Q: What does PET-OMAD-S (machine-learned potential) give for GaAlO$_{3}$ (R3c)?
A: The cell volume per atom is 9.1 Å³ per atom.

Task: estimate the SevenNet-l3i5 (machine-learned potential) result for tellurium(VI) oxide (Pnma).
Answer: cell volume per atom 12.4 Å³ per atom
Measurements on TeO3 (R-3c) find a volume of 11.27 Å³/atom (diffraction).